crystal & symmetry & theory & result & expt. \\
\hline
Cu$_{2}$B$_{3}$S$_{4}$ & No. 12 & r²SCAN & net magnetic moment 0.0 μB per atom & - \\
vacancy-ordered double perovskite Rb2PbCl6 & Fm-3m & GGA-PBE & volume 33 Å³ per atom & volume = 29.63 Å³/atom (diffraction) \\